Calculated properties

formula & space group & case & theory & remark & computed band gap [eV] & experiment \\
\hline
MgZnSn2As4 & Pc & - & M06-SX & - & 1.17 & - \\
NaLiBeS2 & Ima2 & - & HSE & - & 5.11 & - \\
orthorhombic GaAl2P3 & Imm2 & +2% strain applied along the [100] axis & r²SCAN & - & 1.78 & - \\
trigonal CaNi2PdZn2 & P-3m1 & - & HSE03 & - & 0.00 & - \\
tetragonal SrAg2S2 & I41/amd & - & MS2 & - & 2.21 & - \\
monoclinic Sn5GeSi3C & Cm & at 1 GPa & HSE & - & 0.00 & - \\
Na2O & Fm-3m & - & GGA-PBEsol & - & 1.94 & - \\
hexagonal InGaO3 & P63/mmc & - & DD-r²SCANH & - & 4.36 & InGaO3 (β-Ga2O3 type, C2/m): band gap 3.3 eV (approximate) \\
monoclinic Sr5MgS6 & C2/m & fixed Ca5MgS6 cell & HSE & - & 3.08 & - \\
rhombohedral Zr2Pt2GeSn & R3m & fixed Ti2Pt2GeSn cell & MN15 & - & 2.67 & - \\
monoclinic La3YIn4S12 & Pm & - & HSE & - & 2.44 & - \\
In2GaAs2Sb & P3m1 & -0.8% uniaxial strain along [0001] & HSE12 & - & 0.00 & - \\
spinel Ni2GeO4 & - & at 12 GPa & r²SCAN+rVV10 & - & 2.23 & - \\
orthorhombic GeSiO4 & Cmmm & at 16 GPa & HSEsol & - & 5.96 & - \\
MgTa2O6 & C2/m & - & HSE & doubtful: the cells may differ in a second way, such as a distortion that only some of them made, so their differences needn't come from the stated change & 6.16 & MgTa2O6 (P42/mnm): optical gap 4.28 eV (at an unstated temperature, from the absorption edge in transmission, on a single crystal) \\
tetragonal BeZn3O4 & I-42m & - & PBEsol+D3(BJ) & - & 1.56 & - \\
tetragonal Ga3P2Sb & P-4m2 & - & HSE & - & 1.14 & Ga3P2Sb (alloy, F-43m): band gap 1.7 eV (film, spectroscopic ellipsometry) \\
ilmenite-type ZnSiO3 & - & -1.5% strain applied along the [1-100] axis & optB88-vdW & - & 4.02 & - \\
tetragonal Li2InGaSe4 & I-4 & - & B3LYP & - & 2.97 & - \\
ScCoIr2B2 & Cccm & +1% biaxial strain in the (010) plane & HSE & - & 0.00 & - \\
alpha-B & R-3m & under uniaxial strain of +1.5% in the [11-20] direction, other dimensions fixed & HSE & - & 2.28 & unstrained B (phase not stated): band gap 1.55 eV (298 K) \\
orthorhombic IrRu2 & Immm & - & r²SCAN & - & 0.00 & - \\
tetragonal PdSi & P4/nmm & - & AM05 & - & 0.00 & PdSi (B31, Pnma): band gap 0 eV (a metal, no gap) \\
Lu2O3 & Pbcn & - & GGA-PBEsol & - & 4.00 & Lu2O3 (cubic, Ia-3): band gap 5.8 eV \\
hexagonal LaZnSi & P-6m2 & +3% (0001) biaxial strain, out-of-plane dimension fixed & r²SCAN+rVV10 & - & 0.00 & - \\
A15 Nb3Pt & Pm-3n & - & HSE & - & 0.00 & band gap 0 eV (A15, a metal, no gap) \\
MgNiPtZn & F-43m & on the lattice of MgIrPtZn & HSE & - & 0.00 & - \\
orthorhombic Ba3CaSe4 & Cmmm & - & GW (G₀W₀@HSE06) & - & 3.34 & - \\
MgCdSnS3 & P3m1 & -0.5% biaxial strain in the (11-20) plane & HSE & - & 1.18 & - \\
rhombohedral V2WB6 & R-3m & - & HISS & - & 0.00 & - \\
tetragonal Al4PAs2Sb & P-42m & -1.2% strain applied along the [110] axis & HSE & - & 1.26 & - \\
hexagonal Ti4GaSn & P-6m2 & - & HSE & - & 0.00 & - \\